DFT results

GeSiN2O [P21]
functional: PBE0@PBE
calculated band gap: 5.91 eV

SbAs [R3m]
functional: HSEsol
calculated band gap: 0.00 eV
experimental value: band gap = 0 eV (metallic, no gap)

Mn2AsPS6, atomically thin sheet, ε_biax = +3% in plane
functional: SCAN
calculated band gap: 0.21 eV

HfMoN2 [P-3m1, No. 164], -0.8% (11-20) biaxial strain
functional: r²SCAN
calculated band gap: 0.00 eV

W3Hf4MoSi8 [Pm, No. 6], cell parameters taken from W3Ti4MoSi8
functional: r²SCAN
calculated band gap: 0.00 eV

Pb2CuH6 [I4/mmm]
functional: r²SCAN
calculated band gap: 0.00 eV

Sc2HfSiO7 [Cm, No. 8]
functional: MS2
calculated band gap: 5.08 eV

Sn2SSe3 [Pm]
functional: GW (G0W0 from LDA)
calculated band gap: 0.88 eV

MnRu [Amm2, No. 38]
functional: r²SCAN
calculated band gap: 0.00 eV

GaAl4P4As [R3m, No. 160]
functional: HSE03
calculated band gap: 1.92 eV

CdHgZn3Te5 [Cm, No. 8], Cm site ordering, fraction of unlike pairs = 33%
functional: HSE06+D3(BJ)
calculated band gap: 1.50 eV

Hf3TiO8 [Cmmm, No. 65]
functional: HSE
calculated band gap: 3.09 eV